DFT results

compound & symmetry & method & result & observed \\
\hline
alpha-Fe2O3 & R-3c & LAK & lattice constant a 5.056 Å; lattice constant c 13.909 Å & a = 5.035 Å (hematite, powder, natural sample, XRD Rietveld refinement) \\
Ba2GaSe4 & P21/c & MS2 & lattice constant a 13.272 Å; lattice constant b 6.464 Å; lattice constant c 20.789 Å; cell angle β 104.15 degrees & a = 13.239, b = 6.431, c = 20.643 Å (single crystal, single-crystal X-ray diffraction, on the paper's own axes) \\